First-principles data

At the PBE+U level, HfO2 in P42/nmc shows a cell volume per atom of 11.2 Å³/atom. In experiments on HfO2 (P21/c), the volume is 11.53 Å³/atom (diffraction).

According to DFT (PBE), Hf3P2S3 in P-62m, #189 (under uniaxial strain of +3.6% in the [11-20] direction) has a computed band-gap energy of 0.00 eV.

According to DFT (PBEsol), B2Al4PAs5 in Cm, #8 (remark: doubtful: the gap is so narrow that the bands may be inverted) has an effective mass of electrons of 0.29 m_0.

At the PBE+U level, KNdV3O8 in R-3, #148 shows an E_form of -2.52 eV per atom.